CdCuOS [P4/nmm, #129], (100) in-plane biaxial strain of -1.5% / HSE06 / DOS near E<sub>F</sub> (about ±0.2 eV) 0.164 states/eV per atom / mean biaxial stress (tension positive) -1.049 GPa
Mg<sub>2</sub>SO [Cmmm, #65], +1.8% [010]/[100] shear strain / r2SCAN+D3(BJ)-ATM / elastic strain energy 0.245 meV atom⁻¹ / τ<sub>shear</sub> 0.257 GPa
NbMo<sub>3</sub> [Fm-3m, #225] / PET-OMat-S (machine-learned potential) / ΔE<sub>f</sub> -0.07 eV per atom
MnFeCo2Ni6 [Pm] / GGA-PBEsol / average volume per atom 10.5 Å³/atom
ZnIn2GeN4 [I-42m] / r²SCAN (remark: without LO-TO splitting) / maximum zone-center phonon frequency (no LO-TO splitting) 698 1/cm
PtS<sub>2</sub> [P6<sub>3</sub>mc, #186], (0001) in-plane biaxial strain of -0.8% / rev-vdW-DF2 / elastic strain energy 1.698 meV atom⁻¹ / mean biaxial stress (tension positive) -1.671 GPa
perovskite LiNiH<sub>3</sub> / GGA-PBEsol / lowest ω<sub>opt</sub>(Γ) (< 0 if imaginary) 232.5 1/cm
La3Sn [I4/mmm] / BEEF-vdW / average volume per atom 32.6 Å³/atom [experimental value: La3Sn (Pm-3m): volume = 33.65 Å³/atom (diffraction)]
NaSnN [P6<sub>3</sub>mc, #186] / PBEsol+D3 / calculated direct band gap 1.499 eV
SrZnSi2N4 [I-4] / PET-OMAD-S+D3(BJ) (machine-learned potential) / average volume per atom 11.4 Å³/atom
HfThF8 [I-4m2] / GGA-PBEsol (remark: without LO-TO splitting) / maximum zone-center phonon frequency (no LO-TO splitting) 561 1/cm
Rb<sub>2</sub>HfCl<sub>2</sub>I<sub>4</sub> [C2/m, #12], ε_[100] = -0.5%, uniaxial / r²SCAN (remark: without LO-TO splitting) / maximum zone-center phonon frequency (no LO-TO splitting) 292 1/cm
Si<sub>3</sub>C [C2/m, #12], (001) in-plane biaxial strain of -0.75% / GGA-PBEsol / first-shell Si bond distance (max.) 2.585 angstrom
K6B2AsP3 [P1] / HISS / calculated bandgap energy 2.54 eV
La<sub>2</sub>CuAuZn<sub>4</sub>Sn<sub>2</sub> [Amm2, #38] / HISS / average volume per atom 21.5 Å³/atom
Na<sub>2</sub>YBiTe<sub>3</sub>Se [Pm, #6], +2% (010) biaxial strain, out-of-plane dimension fixed / r²SCAN / average distance from each atom to its closest neighbor 3.048 angstrom / minimum first-shell distance around Bi 3.028 angstrom / first-shell Bi bond distance (max.) 3.223 angstrom
Cu<sub>3</sub>PS<sub>4</sub> [P-43m, #215] / BLYP / calculated bandgap energy 0.00 eV
VPdSb [F-43m, #216], at 2.5 GPa / r²SCAN (remark: doubtful: the result may have an error that comes from the set-up or the analysis; without LO-TO splitting) / maximum zone-center phonon frequency (no LO-TO splitting) 181 1/cm
SiC [P3m1, #156] / HSEsol (remark: without LO-TO splitting) / maximum zone-center phonon frequency (no LO-TO splitting) 966 1/cm [experimental value: SiC (3-layer polytype, F-43m): highest zone-centre phonon = 795 cm⁻¹ (Raman)]
NbAu [P2<sub>1</sub>/m, #11] / r²SCAN / calculated bandgap energy 0.00 eV
AuAl [P213], on the lattice of PdAl / HSE06 (remark: without LO-TO splitting) / maximum zone-center phonon frequency (no LO-TO splitting) 343 1/cm
HfMo<sub>2</sub>O<sub>8</sub> [P-3m1, #164], (0001) in-plane biaxial strain of -3.6% / HSE06+D3 / calculated bandgap energy 4.79 eV
Ga<sub>3</sub>PAs<sub>2</sub> [I-4m2, #119], (001) in-plane biaxial strain of +2.4% / PBE0 / calculated direct band gap 1.900 eV
NaHgInBr<sub>6</sub> [P312, #149] / DD-PBE0 / calculated bandgap energy 3.80 eV
W2CuAl [Pmmm] / HSE06 (remark: doubtful) / mean magnitude of the group velocity on the Fermi surface 5.477 10⁵ m/s
KN<sub>3</sub> [P4/mmm, #123] / r²SCAN / electron band mass 0.71 m0
VRhSn [F-43m, #216] / PET-MAD-S 1.6+D3(BJ) (machine-learned potential) / lowest ω<sub>opt</sub>(Γ) (< 0 if imaginary) 201.6 1/cm / κ<sub>l</sub>,avg (300 K) 9.881 W m⁻¹ K⁻¹ / directionally averaged lattice thermal conductivity at 300 K without isotope scattering 10.16 W m⁻¹ K⁻¹
LaPdO4 [P-1] / r²SCAN / Voigt–Reuss–Hill shear modulus 35.62 GPa / Hill Young's modulus E<sub>H</sub> 95.34 GPa / VRH Poisson's ratio 0.338 / polycrystalline P-wave velocity 4.880 km/s / polycrystalline shear wave velocity 2.412 km/s / Debye temperature from elastic constants 334.6 K
Rb2AuAs [Cmcm] / GW (G0W0@HSE06) / calculated direct band gap 1.968 eV
PdNiCuSi [I-4m2] / GGA-PBEsol / lowest ω<sub>opt</sub>(Γ) (< 0 if imaginary) 100.2 1/cm
Sc<sub>6</sub>YN<sub>7</sub> [I4/mmm, #139] / HSE06 / mass density 4.581 g/cc / average distance from each atom to its closest neighbor 2.221 angstrom / a-axis lattice constant 3.227 angstrom / unit-cell parameter c 31.80 angstrom / mean distance d<sub>avg</sub> of the 6 nearest atoms from the Y site 2.324 angstrom
ZnCdSi<sub>2</sub>P<sub>3</sub>As [P1, #1] / vdW-DF3-opt2 (remark: doubtful) / electron band mass 0.49 m0